DFT results

r2SCAN predicts that AlPO₄ in I4̄, No. 82 has a mean atomic volume of 15.4 Å³/atom. As measured, it has a volume of 12.94 Å³/atom (diffraction).

r²SCAN+U gives V5O9 in P1 a mean atomic volume of 10.1 Å³/atom. Experiment gives V5O9 (P-1) a volume of 10.00 Å³/atom (diffraction).

r2SCAN predicts that Li₄NH in I4₁/a, No. 88 has a mean atomic volume of 9.6 Å³/atom. As measured, it has a volume of 9.79 Å³/atom (293 K, diffraction).

r2SCAN gives orthorhombic Dy₂TiO₅ a mean atomic volume of 13.3 Å³/atom.